KSc4SbS4 in P63/mmc by DFT-r2SCAN → volume 21.2 Å³/atom
K$_{2}$SrBeI$_{4}$Br$_{2}$ in No. 36 by DFT-r2SCAN → volume 39.5 Å³/atom
CoAs$_{2}$ in No. 14 by DFT-r2SCAN → volume 15.3 Å³/atom; vs observed: volume = 15.42 Å³/atom (diffraction)
majindeite (Mg$_{2}$Mo$_{3}$O$_{8}$) by DFT-r2SCAN → volume 10.9 Å³/atom; vs observed: volume = 10.93 Å³/atom (293 K, diffraction)
Li3CaMg2C3P3 in P-3m1 by DFT-PBEsol → volume 16.3 Å³/atom
CsAsCl2F2 in Cmcm by DFT-HSE06 → volume 35.4 Å³/atom
AgCuO3 in Cc by DFT-r2SCAN → volume 11.2 Å³/atom
AlMoO$_{3}$ in No. 162 by DFT-r2SCAN → volume 11.7 Å³/atom
AgRh$_{3}$As$_{2}$Se$_{6}$ in No. 1 by r²SCAN+rVV10 → volume 18.8 Å³/atom
BiGeO$_{4}$ in No. 13 by r²SCAN+rVV10 → volume 11.8 Å³/atom
NaMgScTeSe$_{2}$ in No. 160 by HSEsol → volume 25.4 Å³/atom
MgZn2-type ZrRu$_{2}$ by DFT-r2SCAN → volume 16.4 Å³/atom; vs observed: volume = 16.23 Å³/atom (diffraction)